We ran r2SCAN on CaSeBr in C2/m and found that its r2SCAN band gap without spin-orbit coupling is 1.17 eV. We ran r2SCAN on Cu2Zn3(AsO4)4 in P1 and found that its r2SCAN band gap without spin-orbit coupling is 0.89 eV. In experiments on GeS (orthorhombic layered, Pnma), the band gap is 1.69 eV (80 K, optical absorption). When GeS in P63mc, #186 is calculated with r2SCAN, the r2SCAN band gap without spin-orbit coupling is 0.62 eV. We ran r2SCAN on FrK3H4 in I4/mmm, #139 and found that its r2SCAN band gap without spin-orbit coupling is 2.72 eV. We ran r2SCAN on Na2CuAlAs2 in Ibam, #72 and found that its r2SCAN band gap without spin-orbit coupling is 1.12 eV. We ran r2SCAN on CdInPS in R3m, #160 and found that its r2SCAN band gap without spin-orbit coupling is 1.19 eV. When Li3YI6 in C2 is calculated with r2SCAN, the r2SCAN band gap without spin-orbit coupling is 3.49 eV. We ran r2SCAN on ordered Zr0.5Ti0.5S2 in P2/m, #10 and found that its r2SCAN band gap without spin-orbit coupling is 0.52 eV. When LiMg4Fe2H13 in P63/mmc is calculated with r2SCAN, the r2SCAN band gap without spin-orbit coupling is 2.51 eV. We ran r2SCAN on NaLi2YSb2 in P-3m1, #164 and found that its r2SCAN band gap without spin-orbit coupling is 0.22 eV. When C9H8O4 in P-1, #2 is calculated with r2SCAN, the r2SCAN band gap without spin-orbit coupling is 3.66 eV. We ran r2SCAN on Cs3PO4 in Pnma, #62 and found that its r2SCAN band gap without spin-orbit coupling is 4.26 eV. When C8H22I6N2Pb in P21/c, #14 is calculated with r2SCAN, the r2SCAN band gap without spin-orbit coupling is 2.50 eV. We ran r2SCAN on AgCd2InS4 in I-42m, #121 and found that its r2SCAN band gap without spin-orbit coupling is 1.13 eV. When YCu2InO4 in P-3m1, #164 is calculated with r2SCAN, the r2SCAN band gap without spin-orbit coupling is 0.91 eV. We ran r2SCAN on RaSrSe2 in R-3m and found that its r2SCAN band gap without spin-orbit coupling is 2.52 eV. When Rb2Sb2OF10 in P21/c, #14 is calculated with r2SCAN, the r2SCAN band gap without spin-orbit coupling is 5.00 eV. We ran r2SCAN on Na2ScReO6 in R-3 and found that its r2SCAN band gap without spin-orbit coupling is 1.98 eV. When C12H8N4O9 in P-1, #2 is calculated with r2SCAN, the r2SCAN band gap without spin-orbit coupling is 2.44 eV. We ran r2SCAN on La3In5S12 in Ia-3d, #230 and found that its r2SCAN band gap without spin-orbit coupling is 2.02 eV. When RbNa2H3 in Immm is calculated with r2SCAN, the r2SCAN band gap without spin-orbit coupling is 3.54 eV. When Ba3Sr3As2P4 in P-62m, #189 is calculated with r2SCAN, the r2SCAN band gap without spin-orbit coupling is 0.77 eV. When Ba3In2(HPO3)6 in R-3, #148 is calculated with r2SCAN, the r2SCAN band gap without spin-orbit coupling is 5.83 eV. When NaSrInF6 in P-31c, #163 is calculated with r2SCAN, the r2SCAN band gap without spin-orbit coupling is 6.42 eV. When AgPO3 in Pnma is calculated with r2SCAN, the r2SCAN band gap without spin-orbit coupling is 2.40 eV. When Bi2WO6 in P42/mnm, #136 is calculated with r2SCAN, the r2SCAN band gap without spin-orbit coupling is 1.77 eV. When NaLiSr2Br6 in R3, #146 is calculated with r2SCAN, the r2SCAN band gap without spin-orbit coupling is 5.26 eV. We ran r2SCAN on Ba2SeF2 in I4/mmm and found that its r2SCAN band gap without spin-orbit coupling is 3.24 eV. When Au2In2SeS3 in C2 is calculated with r2SCAN, the r2SCAN band gap without spin-orbit coupling is 1.18 eV. When K2TlAlO4 in I-4, #82 is calculated with r2SCAN, the r2SCAN band gap without spin-orbit coupling is 2.33 eV. We ran r2SCAN on C10H22Cl4Cu2N2 in P21/c, #14 and found that its r2SCAN band gap without spin-orbit coupling is 3.16 eV. When KV3O8 (P21/m) is measured, the band gap is 1.91 eV (powder, diffuse reflectance). We ran r2SCAN on KV3O8 in P21/m and found that its r2SCAN band gap without spin-orbit coupling is 2.31 eV.